Simulation summary

Q: What does r2SCAN+rVV10 give for Cu<sub>8</sub>Bi<sub>4</sub>O<sub>4</sub>S<sub>7</sub> [P2/m]?
A: The bulk modulus is 80 GPa.

Task: estimate the r²SCAN result for ordered Mg<sub>0.2</sub>Zn<sub>0.8</sub>Co<sub>2</sub>Si [P4/m].
Answer: bulk modulus 184 GPa

Task: estimate the r²SCAN result for WAl3 [C2].
Answer: bulk modulus 144 GPa

Q: What does r2SCAN+U give for CoI<sub>2</sub>O<sub>6</sub> [P3]?
A: The bulk modulus is 37 GPa.
When CoI2O6 (P21) is measured, the bulk modulus is 29.8 GPa (powder, high-pressure X-ray diffraction).

Q: What does r2SCAN+rVV10 give for BeSiAs<sub>2</sub> [P-4m2]?
A: The bulk modulus is 87 GPa.

Task: estimate the r²SCAN result for Ru<sub>4</sub>Ca<sub>3</sub>Ge<sub>4</sub> [I-43m].
Answer: bulk modulus 117 GPa

Q: What does r²SCAN give for CdMoTeO6 [P-421m]?
A: The bulk modulus is 57 GPa.

Task: estimate the r²SCAN result for Nb<sub>4</sub>Hf<sub>5</sub>C<sub>6</sub> [C2/m].
Answer: bulk modulus 210 GPa

Task: estimate the PBEsol result for NiTe [P4/nmm].
Answer: bulk modulus 52 GPa
Measurements on NiTe (P63/mmc) find a bulk modulus of 103 GPa.

Q: What does r²SCAN give for Pa<sub>3</sub>Si [I4/mmm]?
A: The bulk modulus is 114 GPa.

Task: estimate the r²SCAN result for BeSr<sub>3</sub>O<sub>4</sub> [R-3c].
Answer: bulk modulus 94 GPa

Q: What does r2SCAN+D4 give for AgPt<sub>2</sub> [P-3m1]?
A: The bulk modulus is 216 GPa.

Q: What does r²SCAN give for Ga<sub>2</sub>ZnOs<sub>2</sub> [I4/mmm]?
A: The bulk modulus is 205 GPa.

Q: What does r²SCAN give for Ga5V4O16(PO4)·H2O [P1]?
A: The bulk modulus is 16 GPa.

Q: What does r²SCAN give for Al<sub>2</sub>CrC<sub>2</sub> [C2]?
A: The bulk modulus is 156 GPa.

Task: estimate the r2SCAN+rVV10 result for NaSi<sub>2</sub>As<sub>3</sub>O<sub>12</sub> [R-3].
Answer: bulk modulus 90 GPa